Computed values

rev-vdW-DF2 gives B<sub>2</sub>NAs (space group C2/m) (cell parameters taken from B<sub>2</sub>NP) a density of states within about 0.2 eV of the Fermi level of 0.245 states/eV per atom.

PBEsol predicts that Ba<sub>2</sub>SrTi<sub>3</sub>O<sub>9</sub> (space group Cmmm) (20 GPa) has an electron effective mass of 0.51 electron masses.

rSCAN gives Li<sub>2</sub>Ag<sub>4</sub>O<sub>3</sub> (space group P-3m1) a density of states within about 0.2 eV of the Fermi level of 0.442 states/eV per atom.

LDA predicts that CrMnTe<sub>2</sub> (space group Imm2) has a magnetic moment of 1.87 μB per atom.

HSE06@PBE gives stishovite (SiO<sub>2</sub>) (space group P4<sub>2</sub>/mnm) (+6.75% [001]/[110] shear strain) a theoretical band gap of 7.62 eV. Measurements on unstrained SiO2 (P42/mnm) find an optical gap of 8.75 eV (single crystal, 290 K, optical absorption threshold).

MEAM (force field) gives Cu (5 GPa) a volume of 11.4 Å³ per atom. In the lab, Cu (Fm-3m) at ambient pressure shows a volume of 11.81 Å³/atom (diffraction).

GFN1-xTB (tight binding) predicts that ordered Sn<sub>0.125</sub>Si<sub>0.875</sub>C (space group P3m1) has a theoretical band gap of 1.85 eV.

PBEsol predicts that ordered Sn<sub>1.5</sub>Ge<sub>1.5</sub>N<sub>4</sub> (space group Pm) (-1% (001) biaxial strain) has a volume of 14.0 Å³ per atom.

PBEsol gives MgZnSe2 (space group P3m1) a formation energy of -0.92 eV per atom.

PBEsol predicts that MoAs (space group I41md) (-1% biaxial strain in the (001) plane) has a density of states within about 0.2 eV of the Fermi level of 0.719 states/eV per atom, a mean Fermi velocity of 3.291 10⁵ m/s, an energy relative to the unstrained cell of 3.395 meV/atom and a mean in-plane stress, positive in tension of -3.350 GPa.

r2SCAN gives zinc blende InN a bulk modulus of 139 GPa. Experimentally, InN (wurtzite, P63mc) has a bulk modulus of 140 GPa (300 K, adiabatic, derived from measured elastic constants).

r2SCAN predicts that LaInAs (space group I4<sub>1</sub>md) has a formation energy of -0.89 eV per atom.

PET-OMat-S (machine-learned potential) gives Fe<sub>3</sub>GeS<sub>4</sub>O (space group P-6m2) a volume of 18.6 Å³ per atom.

PBE predicts that rock salt InTe has a volume of 30.7 Å³ per atom. As measured, InTe (Fm-3m) has a volume of 29.22 Å³/atom (diffraction).

rev-vdW-DF2 predicts that SiGe<sub>2</sub>C (space group P3m1) has a density of states within about 0.2 eV of the Fermi level of 0.428 states/eV per atom and a mean Fermi velocity of 7.219 10⁵ m/s.

optB88-vdW predicts that TiS<sub>2</sub> (space group P-3m1) (remark: without LO-TO splitting) has a highest zone-center phonon of 356 cm⁻¹.

PET-OMAD-S (machine-learned potential) gives TaNbC (space group P3m1) a shear modulus (Hill average) of 89.11 GPa, a Young's modulus (Hill average) of 234.2 GPa, an elastic constant C11 of 384.8 GPa, an elastic constant C12 of 109.5 GPa, an elastic constant C13 of 131.9 GPa and an elastic constant C33 of 372.8 GPa.

PBEsol predicts that Li<sub>2</sub>FeNiO<sub>4</sub> (space group I-4m2) (-0.8% (110) biaxial strain) has a spin polarisation near the Fermi level of -49.97 %, a largest spin moment on one atom of 2.705 μB, an energy relative to the unstrained cell of 1.044 meV/atom and a mean in-plane stress, positive in tension of -2.088 GPa.

LDA predicts that TiW (space group P2<sub>1</sub>/m) (+0.5% (001) biaxial strain) has a density of states within about 0.2 eV of the Fermi level of 1.173 states/eV per atom, a mean Fermi velocity of 3.406 10⁵ m/s, an energy relative to the unstrained cell of 0.583 meV/atom and a mean in-plane stress, positive in tension of 1.372 GPa.

PET-OMat-S (machine-learned potential) predicts that Ti<sub>2</sub>Ni<sub>2</sub>AlSb (space group R3m) has a formation energy of -0.57 eV per atom.

r2SCAN predicts that Sc3InAl2N6 (space group C2) has an electron effective mass of 0.49 electron masses.

GW (G₀W₀@PBE) predicts that GeTiO<sub>3</sub> (space group Pm-3m) has a theoretical smallest direct gap of 3.341 eV.

PBEsol gives Co<sub>2</sub>NiAg (space group P3m1) (under uniaxial strain of +1% in the [0001] direction) a lattice constant a of 2.570 Å, a lattice constant c of 17.00 Å, a density of 9.713 g/cm³, a mean distance to the nearest neighbour of 2.471 Å, a shortest distance from Ag to its first shell of neighbours of 2.570 Å and a longest distance from Ag to its first shell of neighbours of 2.765 Å.

PBEsol predicts that TaSi<sub>5</sub>C<sub>2</sub>Ge<sub>4</sub> (space group Pm) has a volume of 16.0 Å³ per atom.

MACE-MPA-0 (machine-learned potential) gives Sn<sub>2</sub>BiNbO<sub>6</sub> (space group Pmm2) a lowest optical phonon at the zone centre (negative if imaginary) of -185.1 cm⁻¹.

r2SCAN gives Li<sub>2</sub>BiNbO<sub>6</sub> (space group R3) (remark: doubtful: it includes the strain energy of another functional's geometry) a formation energy of -2.09 eV per atom.

PBE predicts that SiC (space group P3m1) has a volume of 10.7 Å³ per atom. Experiment gives SiC (R3m) a volume of 10.35 Å³/atom (diffraction).

PBEsol predicts that zinc-blende InAs (space group F-43m) (+2.4% biaxial strain in the (111) plane) has a lattice constant a of 6.160 Å, a density of 5.397 g/cm³, a mean distance to the nearest neighbour of 2.643 Å, a shortest distance from In to its first shell of neighbours of 2.643 Å, a longest distance from In to its first shell of neighbours of 2.676 Å and a strain normal to the (111) plane of -1.459 %. In experiments on unstrained InAs (F-43m), a = 6.058 Å (298 K). In experiments on unstrained InAs (cubic, F-43m), the density is 5.67 g/cm³ (298 K).

PBEsol gives Al<sub>4</sub>PAsSb<sub>2</sub> (space group P3m1) (remark: without LO-TO splitting) a highest zone-center phonon of 420 cm⁻¹.

PET-OMAD-S (machine-learned potential) gives HfNb<sub>3</sub>Si<sub>4</sub> (space group Pmm2) a lowest optical phonon at the zone centre (negative if imaginary) of 59.96 cm⁻¹.

PBE gives Si<sub>3</sub>GeSn<sub>2</sub> (space group Imm2) (under uniaxial strain of +1.5% in the [010] direction) a volume of 26.0 Å³ per atom.

PET-OMat-S (machine-learned potential) gives MgPbZn<sub>4</sub>S<sub>6</sub> (space group R3m) a formation energy of -0.81 eV per atom.